{"formula": "BaSrO2", "sg": "Imma", "case": "C2/m order", "xc": "DFT-PBEsol", "volume [A^3/atom]": 19.5}
{"formula": "SnZn3O4", "sg": "P3m1", "xc": "MACE-MPA-0 (machine-learned potential)", "c11 [GPa]": 139.1, "c12 [GPa]": 74.84, "c13 [GPa]": 49.90, "c33 [GPa]": 152.2, "c44 [GPa]": -27.10}
{"formula": "Cd5HgSTe5", "sg": "Cm", "xc": "Stillinger-Weber (force field)", "lowest zone-center optical phonon frequency (negative if imaginary) [cm^-1]": 45.07}
{"formula": "HfSc2SrO6", "sg": "Imm2", "xc": "DFT-PBE", "calculated direct band gap [eV]": 3.935}
{"formula": "PdLi2O2", "sg": "Immm", "case": "-0.75% uniaxial strain along [010]", "xc": "DFT-PBEsol", "first-shell Li bond distance (max.) [angstrom]": 2.042, "average strain perpendicular to the loading direction [%]": 0.145}
{"formula": "In4N3P", "sg": "P3m1", "xc": "PBE+D3", "volume [A^3/atom]": 17.9}
{"formula": "In3As2Sb", "sg": "Cm", "case": "Cm order with 50% unlike pairs", "xc": "DFT-PBEsol", "formation energy [eV per atom]": -0.13}
{"formula": "LaOBiS2", "case": "2D sheet, +0.8% biaxial strain in its plane", "xc": "HSE06@PBE", "calculated direct band gap [eV]": 1.329}
{"formula": "GaN", "sg": "Fm-3m", "case": "on the lattice of ScN", "xc": "DFT-PBE", "remark": "doubtful", "mean density of states in a window of roughly ±0.2 eV centred on EF [states/eV per atom]": 0.117}
{"formula": "GaIn2ScO6", "sg": "R3", "case": "+1.5% biaxial strain in the (0001) plane", "xc": "DFT-PBE", "(0001) out-of-plane strain [%]": -1.307}
{"formula": "matlockite-type YOCl", "case": "+2.25% shear strain between [001] and [100]", "xc": "DFT (r2SCAN)", "remark": "without LO-TO splitting", "highest optical phonon frequency at Γ [cm^-1]": 524}
{"formula": "orthorhombic ZnGeN2", "sg": "Pna21", "case": "+1% biaxial strain in the (001) plane", "lab value": "unstrained ZnGeN2 (Pna21): band gap = 3.2 eV (powder, diffuse reflectance at room temperature)", "xc": "PBE+D3", "calculated band gap [eV]": 1.67}
{"formula": "SnZn2GeO6", "sg": "R3", "xc": "DFT (r2SCAN)", "average electron effective mass [m_e]": 0.23}
{"formula": "MgAl2HfO6", "sg": "P4/mmm", "xc": "DFT (LDA)", "remark": "doubtful: it includes the strain energy of another functional's geometry", "formation energy [eV per atom]": -3.01}
{"formula": "wurtzite MgSe", "sg": "P63mc", "xc": "DFT (LDA)", "lowest zone-center optical phonon frequency (negative if imaginary) [cm^-1]": 53.70}
{"formula": "LuSe", "sg": "P63/mmc", "lab value": "LuSe (Fm-3m): volume = 21.67 Å³/atom (diffraction)", "xc": "DFT (LDA)", "volume [A^3/atom]": 21.2}
{"formula": "AgVTe2", "sg": "R-3m", "case": "on the lattice of AgSbTe2", "xc": "SCAN", "calculated band gap [eV]": 0.00}
{"formula": "Ni2GaAs", "sg": "Pmc21", "case": "+2% biaxial strain in the (001) plane", "xc": "DFT-PBEsol", "volume [A^3/atom]": 13.4}
{"formula": "AuNaO", "sg": "Pnma", "case": "at 8 GPa", "xc": "PET-OMAD-S (machine-learned potential)", "volume [A^3/atom]": 13.0}
{"formula": "SnZnO2", "sg": "Imma", "xc": "PBE+D3(BJ)", "remark": "without LO-TO splitting", "highest optical phonon frequency at Γ [cm^-1]": 541}
{"formula": "Zr2HfN3", "sg": "C2/m", "case": "C2/m order with 44% unlike pairs", "xc": "DFT-PBE", "remark": "doubtful: it includes the strain energy of another functional's geometry", "formation energy [eV per atom]": -1.87}
{"formula": "VWO4", "sg": "Pnc2", "xc": "DFT (LDA)", "mean density of states in a window of roughly ±0.4 eV centred on EF [states/eV per atom]": 0.640, "spin polarization near the Fermi level [%]": -1.31, "largest single-site spin moment (m_max) [μB]": 0.773}
{"formula": "NiPd4Ti3Si8", "sg": "Pm", "case": "-1.5% uniaxial strain along [100]", "xc": "DFT-PBE", "a-axis length [angstrom]": 4.853, "cell parameter along the b axis [angstrom]": 3.596, "length of lattice vector c [angstrom]": 13.51, "density [g cm⁻³]": 6.055, "average nearest-neighbour interatomic distance [angstrom]": 2.430, "d_min(Si–first shell) [angstrom]": 2.336}
{"formula": "Cs2PbF6", "sg": "Fm-3m", "case": "at 2 GPa", "xc": "DFT (r2SCAN)", "average electron effective mass [m_e]": 1.03}
{"formula": "In2Ca2O5", "sg": "C2/c", "xc": "DFT (r2SCAN)", "lowest zone-center optical phonon frequency (negative if imaginary) [cm^-1]": -173.4}
{"formula": "InAlGa2Y2N6", "sg": "P1", "xc": "DFT-PBE", "calculated direct band gap [eV]": 2.201}
{"formula": "SnO", "sg": "Cmc21", "lab value": "volume = 19.88 Å³/atom (diffraction)", "xc": "PBE+D3(BJ)", "volume [A^3/atom]": 17.5}
{"formula": "SnZrSe4", "sg": "P2/m", "xc": "optB88-vdW", "total density of states (TDOS) at EF [states/eV per atom]": 0.293, "G_Hill [GPa]": 14.51, "Young's modulus (Voigt–Reuss–Hill average) [GPa]": 37.75}
{"formula": "ordered Hf0.5Ti0.5Te2", "sg": "Pc", "xc": "DFT-PBE", "calculated band gap [eV]": 0.00}
{"formula": "ordered In0.5Ga0.5As", "sg": "Aem2", "case": "-1.5% uniaxial strain along [001], other dimensions held", "lab value": "In0.5Ga0.5As (alloy, F-43m): band gap = 0.72 eV (polycrystal, 300 K, direct, n = 5e16 to 2.5e18 cm-3, photoconductivity)", "xc": "PBE0", "calculated direct band gap [eV]": 1.535}
{"formula": "GaFe3C", "sg": "Pm-3m", "xc": "DFT-PBEsol", "lowest zone-center optical phonon frequency (negative if imaginary) [cm^-1]": 154.9}
{"formula": "ordered Sc0.5Al0.5N", "sg": "P4/mmm", "case": "+2.4% biaxial strain in the (100) plane", "xc": "hybrid DFT (HSE06)", "calculated direct band gap [eV]": 1.747}